Calculated properties

HSE06 hybrid DFT gives MgY₃Ga₂ in P4/mmm an enthalpy of formation of -0.5 eV atom⁻¹. DFT (PBEsol) gives CdAl₄Sb₄Te in R3m an electron effective mass m* of 0.15 m₀. Experimentally, Cs2AgBiCl6 (Fm-3m) has a volume of 31.43 Å³/atom (293 K, diffraction). PET-MAD-S 1.6+D3(BJ) (machine-learned potential) predicts that cesium silver bismuth chloride in I4/mmm has an atomic volume of 31 Å³ per atom. BEEF-vdW gives Ti₄Mn in I4/m a near-Fermi-level density of states (DOS, window half-width ≈ 0.2 eV) of 1.223 states/eV per atom. Experiment gives unstrained LiNO3 (R-3c) a density of 2.38 g/cm³ (298 K). Experiment gives unstrained LiNO3 (calcite type (NaNO3 structure), hexagonal cell, R-3c) a = 4.692, c = 15.206 Å (293 K). DFT (PBEsol) gives lithium nitrate in R3̄c (uniaxial strain ε = +0.5% along [11̄00]) a unit-cell edge length a of 4.704 angstrom, a c lattice constant of 14.88 angstrom, a density of 2.417 g/cm^3, an average distance from each atom to its closest neighbor of 1.434 angstrom, a smallest first-neighbour distance of nitrogen of 1.260 angstrom and a distance from nitrogen to the furthest atom in its first coordination sphere of 1.260 angstrom. MACE-MPA-0 (machine-learned potential) predicts that Zr₂Sn in P6₃/mmc has a second-order elastic constant C44 of 43.15 GPa, an isotropic Poisson ratio (VRH) of 0.300, a longitudinal wave speed cL in a polycrystal of 5.094 km/s, a polycrystalline transverse sound velocity of 2.723 km/s and a ΘD (elastic) of 322.1 K. PET-OMat-S (machine-learned potential) predicts that LaZn₃Al in I4mm has an enthalpy of formation of -0.4 eV atom⁻¹. PET-OMat-S (machine-learned potential) gives rock-salt GaTe in Fm-3m (-0.5% uniaxial strain along [110]) a total energy per atom referenced to zero strain of 0.081 meV per atom and a σ (uniaxial, tension positive) of -0.189 GPa. optB88-vdW gives rock salt hafnium carbide in Fm3̄m (remark: without LO-TO splitting) a highest optical phonon frequency at Γ of 421 cm^-1. HSE06 hybrid DFT predicts that L12 NpGa₃ has a calculated VBM–CBM gap of 0.0 eV. DFT (PBEsol) predicts that Fr₂PtF₆ in Fm3̄m has a threshold energy for strong absorption (10 per micrometer) of 5.079 eV, a reflectivity R(λ = 589 nm) of 6.954 %, an index of refraction at 589 nm of 1.716, an imaginary refractive index (589 nm) of 0.000, an index of refraction at 193 nm of 3.317 and an imaginary refractive index (193 nm) of 1.544. As measured, FePt (P4/mmm) has a volume of 13.80 Å³/atom (diffraction). DFT (PBEsol) gives iron platinum in Pmma an atomic volume of 13 Å³ per atom. GAM gives Ca₂Ti₂S₃O₃ in Fmm2 (remark: doubtful: it includes the strain energy of another functional's geometry) an enthalpy of formation of -1.9 eV atom⁻¹. SevenNet-0 (machine-learned potential) predicts that Na₄AuI₅ in R3̄m has an enthalpy of formation of -1.1 eV atom⁻¹. r2SCAN meta-GGA gives In3Ga3P5As in P3m1 (+1% uniaxial strain along [1-100]) a mean transverse strain ε_trans of -0.242 %. MS-PBEl predicts that Ni2Se in Cmcm has a near-Fermi-level density of states (DOS, window half-width ≈ 0.2 eV) of 1.023 states/eV per atom. DFT (PBEsol) gives BaPdGa in P2₁/c a ΘD (elastic) of 155.4 K. HSE06 hybrid DFT gives Ag3ZrSe4 in Pc (remark: doubtful: it includes the strain energy of another functional's geometry) an E − E(Fmm2 ordering) of 25.00 meV per atom. HSE06 hybrid DFT predicts that AgAlSnSe4 in I-4 has an electron effective mass m* of 0.21 m₀. r2SCAN meta-GGA predicts that LuAu₂Sn in Fm3̄m has a near-Fermi-level density of states (DOS, window half-width ≈ 0.4 eV) of 0.315 states/eV per atom. DFT (PBEsol) gives ordered Ge₀.₅Sn₀.₅Pb₂C₂ in I4̄ an atomic volume of 20 Å³ per atom. r2SCAN meta-GGA gives Cd3AlGa2Bi3Te3 in Cc an energy relative to the Cm ordering with 67% unlike pairs of -0.274 meV per atom. r2SCAN meta-GGA gives Ag₂GeSTe₂ in Cmc2₁ (uniaxial strain ε = +0.8% along [100]) a unit-cell edge length a of 13.30 angstrom, a unit-cell parameter b of 7.369 angstrom, a c lattice constant of 6.847 angstrom, a density of 5.699 g/cm^3, an average distance from each atom to its closest neighbor of 2.472 angstrom and a smallest first-neighbour distance of silver of 2.547 angstrom. In the lab, SnS2 (P-3m1) shows a refractive index of 2.85 (at 589 nm, middle principal value). GW (G0W0@r2SCAN) gives SnS2 in P-6m2 a threshold energy for strong absorption (10 per micrometer) of 2.642 eV, a reflectivity R(λ = 589 nm) of 26.02 %, an index of refraction at 589 nm of 3.074, an index of refraction at 193 nm of 2.990 and an imaginary refractive index (193 nm) of 1.668. HSE06 hybrid DFT predicts that ordered Ba₀.₂₅Ca₀.₇₅S in P4/mmm (remark: doubtful: it includes the strain energy of another functional's geometry) has an enthalpy of formation of -2.2 eV atom⁻¹. r2SCAN meta-GGA predicts that ordered ScAs₀.₅Sb₀.₅ in P4/mmm (ordered, space group P2/m, 67% unlike pairs) has an atomic volume of 23 Å³ per atom. HSE06 hybrid DFT gives Cu₂PbGeS₂Se₂ in C2 (at the lattice parameters of Cu₂CdGeS₂Se₂) a calculated smallest direct gap of 2.044 eV. PET-OMat-S (machine-learned potential) gives Sr₆SbP₅ in P31m an enthalpy of formation of -1.0 eV atom⁻¹. r2SCAN meta-GGA gives MgGa₂HfN₄ in P2/m (at the lattice parameters of MgSc₂HfN₄) a calculated VBM–CBM gap of 1.9 eV. r2SCAN meta-GGA gives yttrium pyrogermanate in C2/c an electron effective mass m* of 0.45 m₀. MACE-MPA-0 (machine-learned potential) predicts that CaGe₄O₉ in C2 (under biaxial strain of +1% in the (010) plane) has an atomic volume of 13 Å³ per atom. HSE06 hybrid DFT gives Cd₆S₂SeTe₃ in Cm (+2% biaxial strain parallel to (001), zero out-of-plane strain) a calculated smallest direct gap of 1.200 eV.